First-principles data

FeCoSi (P-3m1), -1.2% biaxial strain in the (0001) plane
functional: DFT-PBE
near-Fermi-level density of states (DOS, window half-width ≈ 0.2 eV): 0.587 states/eV per atom
spin polarisation near the Fermi level: -8.86 %
maximum local spin moment: 2.672 μ_B
⟨σ_∥⟩ (tension positive): -5.683 GPa

Fe2Ni (#164)
functional: WC
remark: doubtful: it includes the strain energy of another functional's geometry
relative energy vs. the Cmme polymorph: 43.97 meV atom⁻¹

half-Heusler TiCoSb (F-43m)
functional: DFT-PBEsol
crystallographic density D_x: 7.714 g/cm^3
average nearest-neighbor distance: 2.519 angstrom
lattice parameter a: 5.817 angstrom
⟨d⟩ from the Co site to its 8 NNs: 2.519 angstrom
expt.: a = 5.883 Å (C1b half-Heusler, X-ray powder diffraction)

TaNbZr2Si4 (#47), P = 2.5 GPa
functional: RPBE
near-Fermi-level density of states (DOS, window half-width ≈ 0.2 eV): 0.452 states/eV per atom

In2SSe2 (#164), under biaxial strain of +1% in the (0001) plane
functional: PBE+D3(BJ)
average volume per atom: 24.9 Å3/atom

LiCaGa2 (#216), in the LiCaPb2 lattice
functional: DFT-PBEsol
average nearest-neighbor distance: 3.296 angstrom
⟨d⟩ from the Ga site to its 8 NNs: 3.296 angstrom

GeSSe, nanosheet, biaxial in-plane strain ε = +1%
functional: DFT-PBEsol
average nearest-neighbor distance: 2.474 angstrom
thickness d from the bottommost to the topmost atom: 2.878 angstrom
shortest Ge nearest-neighbour distance: 2.446 angstrom
longest Ge–X distance (X = first-shell neighbor): 2.530 angstrom

FeI2, sheet, +2.4% biaxial strain in its plane
functional: PW91
workfunction: 5.13 eV

Ga2AlP3 (#156)
functional: DFT-PBE
calculated direct band gap: 1.745 eV

InYAlN3 (#4)
functional: PET-OMat-S+D3(BJ) (machine-learned potential)
frequency of the lowest Γ-point optical mode (negative values denote imaginary frequencies): 112.5 1/cm

Mg4SeTe3 (#8), +3% (001) biaxial strain, out-of-plane dimension fixed
functional: DFT-PBEsol
E(ε) − E(0): 14.45 meV atom⁻¹
⟨σ_∥⟩ (tension positive): 2.291 GPa

GeBi2Te4, sheet, +2% uniaxial strain along a shortest lattice vector, other dimensions held
functional: DFT-PBEsol
conduction band minimum below the vacuum level: 4.38 eV

magnesium indium sulfide (#227)
functional: HSE03
calculated electronic band gap: 2.57 eV

NaMgAs (#129), P = 2 GPa
functional: DFT-PBEsol
average volume per atom: 21.6 Å3/atom
expt.: NaMgAs (P4/nmm) at ambient pressure: volume 23.26 Å³/atom (diffraction)

Chevrel-type LuMo6S8
functional: PW91
calculated electronic band gap: 0.00 eV
expt.: band gap 0 eV (PbMo6S8 type, a metal, no gap)

CrTaSe2Te2 (P-6m2)
functional: DFT-r2SCAN
remark: not the ground state
near-Fermi-level density of states (DOS, window half-width ≈ 0.2 eV): 0.739 states/eV per atom
spin polarisation near the Fermi level: 28.65 %
maximum local spin moment: 2.777 μ_B

Rb2Ag2SiGeO6 (#5)
functional: PBE+D3(BJ)
remark: doubtful: it includes the strain energy of another functional's geometry
formation enthalpy: -1.49 eV atom⁻¹

Si6C5 (C2/m)
functional: DFT-PBE
remark: doubtful: it includes the strain energy of another functional's geometry
formation enthalpy: 0.58 eV atom⁻¹

Cd3BeS3Se (#160), under +4.5% shear between [1-100] and [11-20]
functional: DFT (LDA)
calculated electronic band gap: 1.19 eV

TiSn2GeO8 (#35)
functional: DFT-r2SCAN
calculated electronic band gap: 2.36 eV

InBO3 (Pmmn)
functional: MACE-MPA-0 (machine-learned potential)
remark: without LO-TO splitting
top zone-centre optical mode: 1482 1/cm

CoNiSn8 (#21)
functional: DFT-PBEsol
crystallographic density D_x: 8.086 g/cm^3
average nearest-neighbor distance: 2.667 angstrom
lattice parameter a: 6.242 angstrom
length of lattice vector b: 11.49 angstrom
lattice constant c: 6.112 angstrom
⟨d⟩ from the Ni site to its 8 NNs: 2.695 angstrom

WSSe, nanosheet, biaxial in-plane strain ε = +0.8%
functional: DFT-PBE
remark: doubtful
ionization potential: 5.07 eV

Sc2In2Al3N7 (R3m), -1% biaxial strain in the (0001) plane
functional: DFT-PBEsol
average volume per atom: 10.2 Å3/atom

LiAuB2C2 (#44)
functional: DFT-PBEsol
average volume per atom: 9.5 Å3/atom

Ge2HfTiO6 (#123)
functional: DFT-PBE
lattice parameter a: 4.016 angstrom
lattice constant c: 7.930 angstrom
crystallographic density D_x: 6.071 g/cm^3
average nearest-neighbor distance: 2.114 angstrom

lithium thioindate (#156)
functional: DFT-PBEsol
average volume per atom: 22.5 Å3/atom
expt.: LiInS2 (Pna21): volume 22.43 Å³/atom (diffraction)

ZrSiCSn (P3m1)
functional: rev-vdW-DF2
formation enthalpy: 0.24 eV atom⁻¹

LuVO3 (#221), in the PrVO3 lattice
functional: PBEsol+U
calculated electronic band gap: 0.00 eV

Sn5MgO6 (#99), P = 2 GPa
functional: r2SCAN+D3(BJ)
lattice parameter a: 3.801 angstrom
lattice constant c: 13.53 angstrom
crystallographic density D_x: 6.064 g/cm^3
average nearest-neighbor distance: 2.144 angstrom
shortest Mg nearest-neighbour distance: 1.953 angstrom
longest Mg–X distance (X = first-shell neighbor): 1.953 angstrom

tantalum nitride (#186)
functional: DFT (LDA)
formation enthalpy: -1.07 eV atom⁻¹
expt.: TaN (hexagonal): formation enthalpy -251 kJ/mol, or -1.3 eV/atom (298 K)

CdZnAsI (#160), under biaxial strain of -2% in the (0001) plane
functional: DFT-PBEsol
lattice parameter a: 4.341 angstrom
lattice constant c: 21.69 angstrom
crystallographic density D_x: 5.342 g/cm^3
average nearest-neighbor distance: 2.505 angstrom
shortest I nearest-neighbour distance: 2.834 angstrom
longest I–X distance (X = first-shell neighbor): 2.834 angstrom